{"compound": "Rb17Na6InAl8F48", "space_group": "Immm, no. 71", "method": "r²SCAN", "calculated electronic band gap [eV]": 4.78}
{"compound": "Zn3V2O8", "space_group": "P21/c", "method": "r2SCAN+U", "magnetic moment per atom [μB/atom]": 0.00}
{"compound": "gurimite (barium orthovanadate)", "method": "a fit to the RPA's screening (on r2SCAN's bands)", "inverse screening length μ [Å⁻¹]": 1.38}
{"compound": "ScZr2CN2", "space_group": "P-3m1, no. 164", "system": "dilute solid solution of copper", "method": "r²SCAN", "dilute heat of solution of Cu [eV]": 2.84, "enthalpy of dissolution per Cu atom at saturation [eV]": 2.91, "misfit volume of Cu [Å³]": 10.6, "heat of solution at saturation minus that from the element [eV]": 0.07}
{"compound": "Cu3Pt3Ru4Ir2O24", "space_group": "Cmmm, no. 65", "method": "r²SCAN", "formation energy per atom [eV/atom]": -0.86}
{"compound": "FeCo3", "space_group": "Fm-3m", "method": "r²SCAN", "shear modulus of elasticity [GPa]": 104, "elastic modulus [GPa]": 267}
{"compound": "Ti7TeO16", "space_group": "P1, no. 1", "method": "r²SCAN", "calculated electronic band gap [eV]": 1.63}
{"compound": "Zr9O2N4", "space_group": "P-3c1, no. 165", "method": "r²SCAN", "V/N [Å3/atom]": 14.4}
{"compound": "Zn8SeS7", "space_group": "Pmn2_1, no. 31", "method": "HSE06", "calculated electronic band gap [eV]": 2.88}
{"compound": "SrAl2ThO6", "space_group": "I4/mmm", "method": "r²SCAN", "B0 [GPa]": 196}
{"compound": "Y2SnTe", "space_group": "R-3m, no. 166", "method": "r²SCAN", "magnetic moment per atom [μB/atom]": 0.00}
{"compound": "SnGeClF3", "space_group": "P2_13, no. 198", "method": "r²SCAN", "r2SCAN electronic dielectric constant": 3.68}
{"compound": "Mn4GeSi3", "space_group": "R3, no. 146", "method": "r²SCAN", "shear modulus of elasticity [GPa]": 100, "elastic modulus [GPa]": 250}
{"compound": "ScTi2NbN4", "space_group": "Cmmm", "method": "r²SCAN", "formation energy per atom [eV/atom]": -1.81}
{"compound": "Rb2CaSe2", "space_group": "Ibam", "method": "r2SCAN+rVV10", "V/N [Å3/atom]": 37.8}
{"compound": "LuNb4Se8", "space_group": "P6_3/mmc, no. 194", "method": "r2SCAN+rVV10", "formation energy per atom [eV/atom]": -1.26}
{"compound": "NaLiHgZnGa2S6(110) surface", "space_group": "C2, no. 5", "method": "r²SCAN", "surface energy γ [J/m2]": 0.43}
{"compound": "Zn8In3Ga5O20", "space_group": "R3m", "method": "r²SCAN", "calculated electronic band gap [eV]": 1.47}
{"compound": "Ta2Ru", "space_group": "P4/mmm, no. 123", "method": "r²SCAN", "magnetic moment per atom [μB/atom]": 0.00}
{"compound": "CsRb(SH)(SeH)", "space_group": "P4", "method": "r2SCAN+rVV10", "shear modulus of elasticity [GPa]": 11, "elastic modulus [GPa]": 27}
{"compound": "KAg23Ni7InF48", "space_group": "P-1", "method": "r2SCAN+U", "remark": "the magnetic order is undecided", "maximum local moment m_max [μ_B]": 1.70, "saturation magnetisation μ_0M_s [T]": 0.07, "energetic preference for ferromagnetism over the lowest-lying alternative ordering [meV per magnetic atom]": -44}
{"compound": "LaAcCoAlO6(112) surface", "space_group": "P2_1/m, no. 11", "system": "non-spin-polarized", "method": "r²SCAN", "ionization potential (IP) [eV]": 5.45}
{"compound": "CoPtN", "space_group": "P4/mmm", "method": "r²SCAN", "V/N [Å3/atom]": 10.9}
{"compound": "LaNbO4", "space_group": "I41/a", "method": "r2SCAN+rVV10", "V/N [Å3/atom]": 14.0, "experiment": "LaNbO4 (C2/c): volume 13.85 Å³/atom (diffraction)"}
{"compound": "Ta14HgTe2Se2", "space_group": "P-4m2, no. 115", "method": "r2SCAN+rVV10", "mass density [g cm⁻³]": 13.01, "energy relative to competing phases [meV/atom]": 25, "cohesive energy (E_coh) [eV/atom]": 6.96, "total DOS at the Fermi energy [per eV per atom]": 0.63}
{"compound": "Na2Si6O13", "space_group": "P21", "method": "HSE06", "calculated electronic band gap [eV]": 6.73}
{"compound": "MnCo3B4", "space_group": "Pm, no. 6", "method": "r²SCAN", "mass density [g cm⁻³]": 7.30, "energy relative to competing phases [meV/atom]": 56, "cohesive energy (E_coh) [eV/atom]": 5.55, "total DOS at the Fermi energy [per eV per atom]": 0.44}
{"compound": "Ba4Sr4Ca4H5F19(0001) surface", "space_group": "P3m1, no. 156", "method": "r²SCAN", "surface energy γ [J/m2]": 0.36}
{"compound": "TiV2Tc3", "space_group": "Cmmm", "method": "r²SCAN", "shear modulus of elasticity [GPa]": 112, "elastic modulus [GPa]": 291}
{"compound": "CsLaAu2As2", "space_group": "P63/mmc", "method": "r²SCAN", "V/N [Å3/atom]": 28.0}
{"compound": "Ta3Au(001) surface", "space_group": "P4/nmm, no. 129", "system": "slab: large", "method": "r²SCAN", "r2SCAN-calculated hydrogen adsorption energy ΔE_H [eV]": -0.07}
{"compound": "LaPd7", "space_group": "P6_3/mmc, no. 194", "method": "r²SCAN", "shear modulus of elasticity [GPa]": 38, "elastic modulus [GPa]": 105}